Computed values

With MACE-MPA-0 (machine-learned potential), we obtain for ordered TaW₀.₅Mo₀.₅ in C2/m a K0 of 277 GPa.
When FeCoNi (alloy, Fm-3m) is measured, the bulk modulus is 177 GPa (from single-crystal sound velocities). Calculations on FeCoNi in Imm2 with MEAM (force field) yield a K0 of 200 GPa.
Calculations on Li₄CaMgSi₂ in R3m with PET-OMat-S (machine-learned potential) yield a K0 of 31 GPa.
Calculations on ordered Ge₀.₂₅Si₀.₇₅O₂ in P2/m with rigid-ion Morse (force field) yield a K0 of 299 GPa.